Computed values

[r2SCAN+U+rVV10] CrCl2 (#11): magnetic moment = 0.00 μB/atom
[GGA-PBE] L21 Co2FeSn: magnetic moment = 1.43 μB/atom [observed: Co2FeSn (Fm-3m): saturation moment per atom = 1.295 μB (film, 5 K, magnetometry)]
[r2SCAN+rVV10] RbFeSe2 (#119): magnetic moment = 0.00 μB/atom
[r²SCAN] KFe3S6 (I4/mcm): magnetic moment = 0.00 μB/atom
[r2SCAN+rVV10] LaTiO3(OH) (#39): magnetic moment = 0.00 μB/atom
[r2SCAN+U] LiMnAlF7 (#9) (remark: the magnetic order is undecided): magnetic moment = 0.40 μB/atom
[r²SCAN] LiRuO2 (#58) (remark: the magnetic order is undecided): magnetic moment = 0.06 μB/atom
[r²SCAN] Ti4H7 (P-43m): magnetic moment = 0.00 μB/atom
[r2SCAN+rVV10] CsCuS (#194): magnetic moment = 0.00 μB/atom
[rev-vdW-DF2] CsLiTl2Cl6 (#156): magnetic moment = 0.00 μB/atom
[r²SCAN] TlAlMo2O8 (#164): magnetic moment = 0.00 μB/atom
[r²SCAN] NaMn2AsTe (#107): magnetic moment = 0.00 μB/atom
[r²SCAN] Ba2FeIrO6 (R-3m): magnetic moment = 0.50 μB/atom
[HSE] Na4La2(CO3)5 (#36): magnetic moment = 0.00 μB/atom
[r2SCAN+rVV10] KAgO (I4/mmm): magnetic moment = 0.00 μB/atom
[r2SCAN+rVV10] alpha-HgI2: magnetic moment = 0.00 μB/atom
[r²SCAN] LuMgIn (#189): magnetic moment = 0.00 μB/atom
[HSE] W3N5H3 (#160): magnetic moment = 0.00 μB/atom
[r²SCAN] FeCrO3 (#148): magnetic moment = 0.40 μB/atom
[GGA-PBE] TiZnSb (P4/nmm): magnetic moment = 0.00 μB/atom
[r2SCAN+D4] C2H2NBr2 (P-1): magnetic moment = 0.00 μB/atom
[r²SCAN] CeBC (#12): magnetic moment = 0.00 μB/atom
[r²SCAN] WCrSi (#63): magnetic moment = 0.00 μB/atom
[r²SCAN] K2PdTeO5 (Imma): magnetic moment = 0.00 μB/atom
[GGA-PBE] CsKSiF6 (#216): magnetic moment = 0.00 μB/atom
[r²SCAN] CaYbS2 (#123): magnetic moment = 0.00 μB/atom
[GGA-PBE] NbSe2Br2 (P-1): magnetic moment = 0.00 μB/atom
[r²SCAN] SrSiO3 (#221): magnetic moment = 0.00 μB/atom
[r2SCAN+U] NaUOsO6 (#7): magnetic moment = 0.00 μB/atom
[r2SCAN+rVV10] LaSnF7 (#59): magnetic moment = 0.00 μB/atom
[r²SCAN] NaCu2NbS4 (#40): magnetic moment = 0.00 μB/atom
[r²SCAN] Ca2C3 (#58): magnetic moment = 0.00 μB/atom